Calculated properties

Crystal	Space group	System	Functional	Result	experimental value
tetragonal Na₃WO₄Cl	P4/nmm	structure from r2SCAN relaxation	B3LYP	calculated minimum direct energy gap 6.61 eV	-
diaspore (aluminum oxyhydroxide)	-	-	revPBE+D3	rigidity modulus μ of the isotropic aggregate 119 GPa; polycrystalline Young's modulus E 283 GPa; isotropic Poisson's ratio 0.192; stiffness matrix element C11 333 GPa; stiffness matrix element C12 86.2 GPa; stiffness matrix element C13 76.6 GPa	shear modulus = 117.2 GPa (by Brillouin spectroscopy, on a single crystal)